LaYAl2O6 [R32] (-0.5% biaxial strain in the (0001) plane) was studied in PBE, where its average volume per atom equals 10.7 Å³ per atom.

Within PET-OMat-S (machine-learned potential), Pb₃SnRu₂O₉ [No. 123] ((001) in-plane biaxial strain of +3%) is found to have an average volume per atom of 13.6 Å³ per atom.

FePO4 [Cmcm] (no spin) was studied in PBEsol, where its average volume per atom equals 9.5 Å³ per atom. In the lab, FePO4 (P3121) shows a volume of 13.62 Å³/atom (173 K, diffraction).

La2O2Se [P-3m1] was studied in PET-OMat-S (machine-learned potential), where its average volume per atom equals 20.9 Å³ per atom. Experimentally, it has a volume of 20.44 Å³/atom (diffraction).